1. Cu2CdSiS4 (I-42m): HSE magnetic moment 0.00 μB per atom
2. KCdGeAs2 (P-1): r²SCAN clamped-ion permittivity ε_∞ computed with the r2SCAN functional 8.84
3. YBi2O4Cl (P4/mmm): QSGW calculated bandgap energy 3.83 eV; vs measured: band gap = 2.5 eV (powder, diffuse reflectance)
4. MgFe2Sb2O9 (Pnma): r2SCAN+U volume per atom 13.3 Å³/atom